First-principles data

Q: What does MACE-MPA-0 (machine-learned potential) give for cubic IrGe in F$\bar{4}$3m?
A: The volume per atom is 21 Å3/atom.
As measured, IrGe (Pnma) has a volume of 15.37 Å³/atom (diffraction).

Q: What does rev-vdW-DF2 give for orthorhombic MoO$_{3}$ in Cmcm (+0.5% axial strain in the [010] direction)?
A: The volume per atom is 13 Å3/atom.
Experiment gives unstrained MoO3 (Pnma) a volume of 12.69 Å³/atom (diffraction).